When Pt3Ag2 (space group P-3m1) is calculated with DFT (r2SCAN), the ρab (phonon-limited, 300 K) is 7.308 uOhm cm, the ρc (phonon-limited, 300 K) is 17.78 uOhm cm, the λep is 0.329 and the electron mean free path (EMFP) at 300 K is 10.14 nm.
We ran DFT (r2SCAN) on Cs2SeF2Br3Cl (space group Fmm2, no. 42) and found that its avg. NN distance (Br) is 2.605 Å.
When HfAl2 (space group P6/mmm) is calculated with DFT (r2SCAN), the volume is 17 Å^3/atom.
When intermetallic SrMgZrPt2 (space group I-4m2, no. 119) is calculated with PET-OMat-S (machine-learned potential) (remark: without LO-TO splitting), the maximum zone-center phonon frequency (no LO-TO splitting) is 289 cm⁻¹.
We ran DFT (r2SCAN) on intermetallic Sc3Pt2Zn (space group P4/mmm, no. 123) and found that its formation energy per atom is -1.1 eV atom⁻¹.
When CdHgZn4S6 (space group P3m1) is calculated with DFT-PBEsol, the bulk modulus B0 is 70 GPa.
When TeSe3O (space group P1, no. 1) (under biaxial strain of -1% in the (010) plane) is calculated with r²SCAN+D3(BJ)-ATM, the volume is 26 Å^3/atom.
When orthorhombic ruthenium diboride is calculated with MACE-MPA-0 (machine-learned potential), the lowest Γ-point phonon frequency excluding acoustic modes (imaginary reported as negative) is 148.4 cm⁻¹.
When intermetallic LaYGa2 (space group Amm2, no. 38) is calculated with PBEsol+SOC, the density of electronic states g(E) within roughly 0.2 eV on either side of the Fermi level is 0.804 states/eV per atom and the average Fermi velocity is 2.355 10⁵ m/s.
We ran HSE12s on CoNi2Cu (space group P4/mmm) (on the lattice of CoPt2Cu) and found that its density of electronic states g(E) within roughly 0.2 eV on either side of the Fermi level is 0.294 states/eV per atom, its spin polarization ratio near the Fermi energy is -11.67 % and its maximum spin magnetic moment on a single atom is 2.091 μ_B.
We ran DFT-PBEsol on high-pressure clinoenstatite (MgSiO3) (space group C2/c) (-1.5% biaxial strain in the (001) plane) and found that its volume is 10 Å^3/atom. Measurements on unstrained MgSiO3 (Pbca) find a volume of 10.39 Å³/atom (diffraction).
When Zr2NiGe (space group P21/m) is calculated with r²SCAN+rVV10, the formation energy per atom is -0.7 eV atom⁻¹.
We ran rVV10 on zirconium titanium telluride (Zr3Ti3Te4) (space group Amm2, no. 38) (+1% [100] uniaxial strain) and found that its volume is 25 Å^3/atom.
When calcium platinum boride (CaPt3B2) (space group P6/mmm, no. 191) is calculated with DFT (r2SCAN), the volume is 14 Å^3/atom.
We ran hybrid DFT (HSE06) on intermetallic PrAuPb (space group P63mc, no. 186) and found that its total magnetic moment per atom is 0.7 μB per atom.
We ran rVV10 on hafnium zirconium titanium selenide (HfZrTiSe6) (space group P3m1, no. 156) and found that its density of electronic states g(E) within roughly 0.2 eV on either side of the Fermi level is 0.161 states/eV per atom, its G_Hill is 22.92 GPa, its modulus of elasticity (Hill average) is 56.79 GPa, its elastic stiffness coefficient c11 is 106.5 GPa, its elastic stiffness coefficient c12 is 24.19 GPa and its elastic stiffness coefficient c13 is 13.06 GPa.